According to GGA-PBEsol, triclinic Fe$_{3}$As$_{2}$O$_{8}$ [P$\bar{1}$] ((001) biaxial strain, ε = -1%) has an electronic DOS in a window of about ±0.4 eV centered on the Fermi energy of 0.520 states/eV per atom, a spin polarisation in the vicinity of the Fermi level of -97.89 %, a maximum local spin moment of 3.421 μ_B, a strain energy per atom of 1.321 meV per atom and an average of the two in-plane principal stresses (tension taken as positive) of -1.688 GPa.
According to r²SCAN, gamma-Ti$_{3}$O$_{5}$ has an average volume per atom of 11 Å^3/atom. When it is measured, the volume is 10.68 Å³/atom (300 K, diffraction).